DFT results

formula  space group  system  method  result  observed
rhenium aluminum boride Re₂AlB₂  Cmmm  -  r2SCAN  volume 10.6 Å³ per atom  -
ScGaB₂O₆  R3̄  -  r2SCAN  formation energy -2.80 eV per atom  -
copper arsenide Cu₃As  Pm3̄m  -  r2SCAN  shear modulus 40 GPa; Young's modulus 109 GPa  -
AcRh intermetallic  P6₃/mmc  -  r2SCAN  formation energy -0.75 eV per atom  -
Ca₂NiAu intermetallic  Amm2  compare: mixture  BEEF-vdW  formation energy in BEEF-vdW -0.481 eV per atom; spread of the formation energy over BEEF-vdW's ensemble 0.187 eV per atom; spread of the energy above the mixture of its competing phases 37 meV per atom; share of the ensemble in which it lies below the mixture of its competing phases 8 %  -
Zn₂Mg₇As₂Te₆  P4̄m2  -  r²SCAN+rVV10  shear modulus 15 GPa; Young's modulus 39 GPa  -
MnH4P2O6  C2/c  (40-1) surface  r²SCAN+U+rVV10  surface energy 0.20 J/m²  -
zirconium mercury carbide Zr₆Hg₆C₅  P3̄m1  -  r2SCAN  magnetic moment 0.00 μB per atom  -
magnesium nickel tantalum oxide Mg₂Ni₂Ta₂O₉  P3c1  (101̄0)-oriented surface  r²SCAN+U  surface energy 1.29 J/m²  -
Zn₅S₃F₄  C222₁  -  r²SCAN+rVV10  volume 15.1 Å³ per atom  -
pyrochlore Ta₂Ca₂O₇  -  -  r²SCAN, at 300 K with vibrations  volume at 300 K with vibrations by r2SCAN 13.03 Å³ per atom  volume = 12.67 Å³/atom (diffraction)
scandium tantalum nitride Sc₇Ta₂N₇  P4/nmm  O at infinite dilution  r2SCAN  heat of solution of O on N's site -7.37 eV; heat of solution of O on N's site at saturation -0.36 eV; change of volume by one atom of O on N's site -2.0 Å³  -